DFT results

MACE-MPA-0 (machine-learned potential) predicts that BaFe₂Si [P6₃/mmc] has a volume of 21.5 Å³/atom.
r2SCAN predicts that TiNb₁₁ [Immm] (under an applied pressure of 2 GPa) has a volume of 17.7 Å³/atom.
PBEsol gives MgCd₅S₃Te₃ [P3m1] (lattice parameters set to MgHg₅S₃Te₃ values) (remark: doubtful: the gap is so narrow that the bands may be crossed or inverted) a theoretical band gap of 0.05 eV.
PBEsol gives ordered Hf₀.₅Zr₀.₅OSe [Pmm2] a bulk modulus of 100 GPa.
PET-MAD-S 1.6 (machine-learned potential) gives Mg₂Ta₂O₇ [C2/m] ([100] axis strained uniaxially by -1%) a volume of 13.6 Å³/atom.
vdW-DF-C09 predicts that Ag₂CuAu₂ [I4mm] (remark: doubtful) has a density of states within about 0.2 eV of the Fermi level of 0.255 states/eV per atom.
MACE-MPA-0 (machine-learned potential) gives LaTeSe2O [P4/nmm] (+2.25% biaxial strain in the (001) plane, other dimensions held) an energy relative to the unstrained cell of 12.90 meV/atom and a mean in-plane stress, positive in tension of 3.587 GPa.
HSE03 predicts that FeCoPd₄Ni₁₀ [C2/m] ([010] axis strained uniaxially by +1%) has a density of states within about 0.4 eV of the Fermi level of 0.381 states/eV per atom, a spin polarisation near the Fermi level of -42.27 % and a largest spin moment on one atom of 3.402 μB.
r2SCAN gives BaSi7P10 [P1] (-1.6% biaxial strain in the (001) plane) a hole mass (harmonic mean over directions) of 1.020 m_e, an energy relative to the unstrained cell of 5.121 meV/atom and a mean in-plane stress, positive in tension of -2.483 GPa.
r2SCAN+rVV10 predicts that C₂₂H₁₄N₂ [P2₁/c] has a theoretical smallest direct gap of 2.261 eV.
LDA predicts that Ni₃Sn₄ [P-3m1] has a theoretical band gap of 0.00 eV. Experimentally, Ni3Sn4 (C2/m) has a band gap of 0 eV (metallic, no gap).
M08-SO predicts that orthorhombic cadmium titanate [Pnma] has a theoretical smallest direct gap of 7.022 eV and a median energy of the optical transitions of 10.91 eV. Experiment gives it a band gap of 2.8 eV (powder, diffuse reflectance).
PBEsol predicts that NbWCo₁₀ [P312] (under an applied pressure of 3 GPa) has a net magnetic moment of 0.71 μB/atom.
CHGNet 0.3.0 (machine-learned potential) gives sellaite (magnesium fluoride) (biaxial ε∥ = -3%, (001) plane) a lowest optical phonon at the zone centre (negative if imaginary) of 56.35 cm⁻¹.
r2SCAN predicts that Pt₂AgNiSi₄ [Pm] (+3% biaxial strain in (001), no Poisson relaxation) has a density of states within about 0.2 eV of the Fermi level of 0.321 states/eV per atom, an energy relative to the unstrained cell of 23.99 meV/atom and a mean in-plane stress, positive in tension of 7.901 GPa.
HSE06 gives SrTaNO₂ [Pmc2₁] ([010] axis strained by +2%, remaining dimensions unchanged) a theoretical smallest direct gap of 2.424 eV, a median energy of the optical transitions of 8.115 eV, an energy relative to the unstrained cell of 4.337 meV/atom and a uniaxial stress, positive in tension of 5.347 GPa. As measured, unstrained SrTaNO2 (perovskite, I4/mcm) has an optical gap of 2.1 eV (powder, 298 K, diffuse reflectance onset).
MACE-MPA-0 (machine-learned potential) predicts that Pd4CoIr7 [C2] has a bulk modulus of 271 GPa.
rev-vdW-DF2 predicts that AlGeS₃ [P-31m] has a volume of 20.3 Å³/atom.
HSE06 gives MgHg2Be2Te5 [R3m] (at 4 GPa) a theoretical band gap of 1.52 eV.
MACE-MPA-0 (machine-learned potential) predicts that CrCo₄ [I4/m] has a volume of 10.8 Å³/atom.
r2SCAN predicts that ordered CuCo₂Sn₀.₇₅Si₀.₂₅ [R-3m] (under an applied pressure of 2 GPa) has a theoretical band gap of 0.00 eV.
r2SCAN gives KMg₄PAs₂ [P4/mmm] a bulk modulus of 31 GPa.
r2SCAN+rVV10 gives Li₂ThBi₂ [P-3m1] (under an applied pressure of 1 GPa) a mean electron effective mass of 0.40 m_e.
PBEsol predicts that ReFeGe [P6₃/mmc] has a density of states within about 0.2 eV of the Fermi level of 1.301 states/eV per atom, a spin polarisation near the Fermi level of -1.70 % and a largest spin moment on one atom of 1.325 μB.